Computed values

ordered Sn0.5Ge0.5O2 [Cmmm], under biaxial strain of +2.4% in the (100) plane; DFT-HSE06; calculated min. direct gap: 2.493 eV
C1 O2 [Pbcn]; r²SCAN+rVV10; electron effective mass: 0.71 mₑ
I6 Pb5 S2 [C2/m]; rev-vdW-DF2; volume: 36.1 Å³/atom [measured: volume = 35.26 Å³/atom (diffraction)]
C12H36Cl12O6S6Tc3 [P-1], at 3 GPa; BEEF-vdW (remark: doubtful); directional harmonic mean hole mass ⟨1/mh*⟩⁻¹: 5.271 mₑ
C4 V3 W1 [P4/mmm]; MACE-MPA-0 (machine-learned potential); E_form: -0.31 eV per atom
Ag1 Ga1 P2 Se6 [P-31c]; r²SCANh; calculated min. direct gap: 1.577 eV [measured: Ag1 Ga1 P2 Se6 (α, orthorhombic, Pbca): band gap = 2.6 eV]
GeSe3 [P21/m], +1.6% biaxial strain in the (001) plane; r²SCAN+rVV10; a: 5.734 Å; lattice parameter b: 3.976 Å; c-axis length: 9.294 Å; crystal density: 5.103 g/cc; mean nearest-neighbour distance: 2.392 Å; minimum first-shell distance around Ge: 2.584 Å [measured: unstrained GeSe3 (amorphous): density = 4.355 g/cm³ (293 K)]
Ca2Cu2BiSb [P-4m2]; DFT-PBEsol; average DOS within approximately ±0.4 eV of the Fermi level: 0.076 states/eV per atom; Hill-averaged shear modulus GH: 36.59 GPa; modulus of elasticity (Hill average): 90.89 GPa; C11: 105.5 GPa; C12: 40.45 GPa; C13: 29.87 GPa
O2 S1 Yb2 [P-3m1], at 6 GPa; SG4 (remark: 4f levels left out); directional harmonic mean hole mass ⟨1/mh*⟩⁻¹: 0.869 mₑ
Ag4 Cu3 [I4/mmm]; DFT-PBEsol; volume: 14.4 Å³/atom
Mo1 O6 Pb3 [C2/m], under biaxial strain of -2% in the (001) plane; DFT-HSE06; strong-absorption onset (α = 10 μm⁻¹): 3.137 eV; optical reflectivity at a wavelength of 589 nm: 21.21 %; refractive index at a wavelength of 589 nm: 2.708; extinction coefficient k at 589 nm: 0.001; refractive index at a wavelength of 193 nm: 2.000; extinction coefficient k at 193 nm: 1.400
P3 S2 Se4 Zr6 [C2/m]; r²SCAN+D3(BJ); volume: 21.8 Å³/atom